First-principles data

Q: What does GFN1-xTB (tight binding) give for Mo₆SnS₈ Chevrel phase ((101̄0) in-plane biaxial strain of -0.8%)?
A: The theoretical Eg is 0.0 eV.
Experiment gives unstrained Mo6SnS8 (R-3) a band gap of 0 eV (a metal, no gap).